Computed values

PBEsol gives intermetallic ScHfZr2 (No. 123) a volume of 22.1 Å³/atom.

PBEsol gives ordered Ge0.5Sn0.5S0.5Se0.5 (No. 8) a mean electron mass of 0.21 m_e.

HSE06 predicts that ordered LiGa0.5Al0.5SeS (No. 5) has a volume of 21.2 Å³/atom.

r²SCAN predicts that intermetallic V2Ru3In (No. 123) has a lattice constant a of 3.007 Å, a lattice constant c of 9.603 Å, a density of 9.946 g/cm³, a mean distance to the nearest neighbour of 2.590 Å and a mean distance from In to its 14 nearest neighbours of 2.972 Å.

LDA gives Co3Si (Pm-3m) a volume of 9.9 Å³/atom.

SCAN+rVV10 gives intermetallic AgPdSn2 (No. 123) a density of states within about 0.2 eV of the Fermi level of 0.369 states/eV per atom and a mean Fermi velocity of 8.051 10⁵ m/s.

optB88-vdW predicts that InSb3STe2Se3 (No. 8) has a mean electron mass of 0.26 m_e.

LDA gives ordered Hf1.5Zr0.5MoN3 (No. 187) a density of states within about 0.4 eV of the Fermi level of 0.525 states/eV per atom.

PBEsol predicts that TiNbCu2 (P4/mmm) has an energy of formation of 0.00 eV/atom.

r2SCAN+D3(BJ) predicts that ZrTeHBr (No. 160) (cell parameters taken from ZrTeHI) has a lowest optical phonon at the zone centre (negative if imaginary) of 101.9 cm⁻¹.

WC gives zinc tin oxide (Zn3SnO) (No. 221) a density of states within about 0.2 eV of the Fermi level of 0.397 states/eV per atom.

Experimentally, ZnTe (F-43m) has a volume of 28.22 Å³/atom (diffraction). AFQMC gives ZnTe (zinc telluride) (No. 216) a volume of 28.2 Å³/atom.

Measurements on HfS2 (1T octahedral layered, P-3m1) at ambient pressure find a band gap of 1.96 eV. LMBJ gives 1T-hafnium(IV) sulfide (No. 164) (at p = 1.5 GPa) a calculated band gap of 1.63 eV.

In the lab, V2C (phase not stated) shows a formation enthalpy of -146 kJ/mol (298 K). RPA@r2SCAN gives V2C (vanadium hemicarbide) (No. 166) an energy of formation of -0.42 eV/atom.

DD-RSH-CAM gives NaAlH4 (sodium tetrahydroaluminate) (No. 63) (cell parameters taken from NaGaH4) a calculated band gap of 7.96 eV.

optB88-vdW gives HfGe2 (hafnium digermanide) (No. 63) (-4.5% (010) biaxial strain) a density of states within about 0.2 eV of the Fermi level of 0.297 states/eV per atom, an energy relative to the unstrained cell of 55.51 meV/atom and a mean in-plane stress, positive in tension of -11.45 GPa.

PBEsol predicts that InGaAlP2As (No. 8) has an energy of formation of -0.35 eV/atom.

PBEsol gives VCrB2 (Amm2) a density of states within about 0.2 eV of the Fermi level of 0.547 states/eV per atom and a mean Fermi velocity of 3.525 10⁵ m/s.

r2SCAN+D3(BJ)-ATM+SOC gives yttrium rhodium carbide (YRhC2) (No. 38) (+2% [010] uniaxial strain, lateral dimensions fixed) (remark: doubtful) a mean Fermi velocity of 3.639 10⁵ m/s.

PET-OMAD-S (machine-learned potential) predicts that ordered In0.75Ga0.25As0.5P0.5 (No. 25) has a volume of 25.3 Å³/atom.

PET-OMAD-S (machine-learned potential) predicts that In3As2P (No. 119) has an energy of formation of -0.20 eV/atom.

r²SCAN predicts that lithium iron fluoride (LiFeF4) (No. 65) (under uniaxial strain of +0.8% in the [100] direction) has a volume of 10.8 Å³/atom.

PBEsol gives LiPtGa (P63/mmc) a density of states within about 0.2 eV of the Fermi level of 0.314 states/eV per atom.

LDA gives Fe2CrCSn (No. 123) (+3% [001] uniaxial strain, lateral dimensions fixed) a density of states within about 0.2 eV of the Fermi level of 0.865 states/eV per atom, a spin polarisation near the Fermi level of -44.09 % and a largest spin moment on one atom of 1.961 μB.